Crystal, Symmetry, Case, experiment, Method, Remark, Result
YbFCl, "P4/nmm, tetragonal", P = 12 GPa, -, TASK, 4f levels left out, hole mass (harmonic mean over directions) 1.116 m_e; median energy of the optical transitions 13.16 eV
Hf3S5Se, "Cm, monoclinic", -, -, HSE06+D3, doubtful, electron effective mass 0.57 m_e
AgCuIn2S4, I-42m, +1.12% shear strain between [001] and [110], -, SCAN, -, computed smallest direct gap 0.275 eV
MnRuBr6, C2/m, "-2.4% biaxial strain in the (010) plane, other dimensions held", -, LDA, -, magnetic moment 0.7 μB/atom
C6H4F4Br2As2, P-1, -, -, HSE06+D3, -, computed band gap 2.9 eV
YWF6, Fm-3m, -0.5% biaxial strain in the (001) plane, -, PBEsol, -, volume 18 Å³/atom
MgCu2SiSSe3, "Cm, monoclinic", -, -, r²SCAN, -, computed smallest direct gap 1.472 eV
Cd3LiKO4, "Cm, monoclinic", at the lattice parameters of KLiZn3O4, -, HSE06, -, computed smallest direct gap 2.180 eV
Pt2Mg4YSr, "Amm2, orthorhombic", -, -, mBEEF, doubtful: it includes the strain energy of another functional's geometry, formation energy -0.7 eV/atom
Be2Hg3S5, "R3m, rhombohedral", -, -, rMS-RPBEl, -, hole mass (harmonic mean over directions) 0.258 m_e
Ir2NiSn, P4/mmm, on the lattice of Co2NiSn, -, r²SCAN, doubtful: it relaxed to a cell whose proportions differ from the given one's by over 8%, magnetic moment 0.1 μB/atom
MgHgMn2Te4, R3m, -, -, PBEsol, not the ground state, volume 32 Å³/atom
Ag4SrSb4, "I4/m, tetragonal", -, -, GAM, doubtful: it includes the strain energy of another functional's geometry, formation energy 0.2 eV/atom
Sr2Ca2Mg2P2BiSb, "Cm, monoclinic", -, -, HSE06, -, computed smallest direct gap 1.407 eV
perfluoronaphthalene (C10F8), -, "+2.4% [010] uniaxial strain, lateral dimensions fixed", -, PET-OMat-S+D3(BJ) (machine-learned potential), -, "energy relative to the unstrained cell 0.217 meV/atom; uniaxial stress, positive in tension 0.212 GPa"
PtK2I3Br, "Amm2, orthorhombic", -, -, PET-OMat-S (machine-learned potential), -, lowest optical phonon at the zone centre (negative if imaginary) 26.32 cm⁻¹
Lu5BiSe4, Immm, -, -, HSE06, -, formation energy -1.5 eV/atom
Cr4Er2Sr2O11, "Cmmm, orthorhombic", -, -, PBE+U, -, volume 12 Å³/atom
MgSr2Te3, "P-3m1, trigonal", P3m1 atomic arrangement with 33% mixed pairs, -, HSE06, -, lattice constant a 4.544 Å; lattice constant c 11.21 Å; density 4.825 g/cm³; mean distance to the nearest neighbour 3.178 Å
CoNi3Ge2, P4mm, +2.4% biaxial strain in the (001) plane, -, r²SCAN, -, reflectance at 589 nm 57.52 %; refractive index at 589 nm 3.222; extinction coefficient at 589 nm 3.538; refractive index at 193 nm 1.371; extinction coefficient at 193 nm 2.018
Bi2Zr3Sb, "Cmcm, orthorhombic", "-4.5% [010] uniaxial strain, lateral dimensions fixed", -, PET-MAD-S 1.6 (machine-learned potential), -, "energy relative to the unstrained cell 26.78 meV/atom; uniaxial stress, positive in tension -8.454 GPa"
D019 Ti3In, P63/mmc, +1% uniaxial strain along [1-100], -, PBEsol, -, "density of states within about 0.2 eV of the Fermi level 0.992 states/eV per atom; energy relative to the unstrained cell 0.395 meV/atom; uniaxial stress, positive in tension 1.267 GPa"
Mg2BaSi2O7, "C2/c, monoclinic", under uniaxial strain of -2% in the [100] direction, "Mg2BaSi2O7 (C2/c): a = 7.241, b = 12.71, c = 13.75 Å (295 K, powder XRD, on the paper's own axes)", r²SCAN, -, lattice constant a 7.099 Å; lattice constant b 12.70 Å; lattice constant c 13.87 Å; density 3.761 g/cm³; mean distance to the nearest neighbour 1.771 Å; shortest distance from Mg to its first shell of neighbours 1.947 Å
PtNi2Si, "Pmma, orthorhombic", -, -, r²SCAN, doubtful: the cell's symmetry or starting geometry may have kept it from a lower structure, density 11.85 g/cm³; mean distance to the nearest neighbour 2.431 Å; lattice constant a 3.757 Å; lattice constant b 3.529 Å; lattice constant c 7.199 Å; mean distance from the Pt site to its 6 nearest neighbours 2.521 Å